DFT results

| Formula | Space group | Case | Theory | Remark | Cell volume per atom [Å³ per atom] | experiment |
|---|---|---|---|---|---|---|
| ZrPtGe2 | P4/nmm, no. 129 | external pressure of 2 GPa | PBEsol | - | 17 | - |
| V2MoGe2Si4 | C2, no. 5 | external pressure of 6 GPa | PBEsol | - | 13 | - |
| LiGaCl4 | I-4, no. 82 | external pressure of 2 GPa | WC | - | 23 | - |
| RbKNaP | P6_3mc, no. 186 | - | PET-OMat-S (machine-learned potential) | - | 34 | - |
| bcc Ag | - | - | SCC-DFTB (tight binding) | - | 19 | Ag (Fm-3m): volume 17.05 Å³/atom (293 K, diffraction) |
| Ti4Co3IrSb4 | P-43m, no. 215 | - | PET-OMat-S (machine-learned potential) | - | 18 | - |
| RuNiCoGa | F-43m, no. 216 | - | r2SCAN-L | - | 12 | - |
| GaInPAs | Ima2, no. 46 | - | MACE-MPA-0 (machine-learned potential) | - | 25 | - |
| CH3Cl | Cmc2_1, no. 36 | external pressure of 4.5 GPa | PET-OMAD-S+D3(BJ) (machine-learned potential) | - | 9 | - |
| CrAg7 | I4/mmm, no. 139 | - | PBEsol | not the ground state | 17 | - |
| C18H14O2S2 | P-1 | - | r2SCAN+D3(BJ) | - | 10 | volume 10.94 Å³/atom (293 K, diffraction) |
| MgCdCu3Al | P6_3mc, no. 186 | - | PET-OMAD-S (machine-learned potential) | - | 14 | - |
| BaPtIrGe2 | I-4m2, no. 119 | - | PBEsol | - | 21 | - |
| Zr2Ru3PdSi2Ge | Amm2, no. 38 | - | HSEsol | - | 15 | - |
| CoPd5 | Cmmm, no. 65 | external pressure of 5 GPa | r2SCAN | - | 14 | - |
| RbBaHgBi | F-43m | - | WC | - | 37 | - |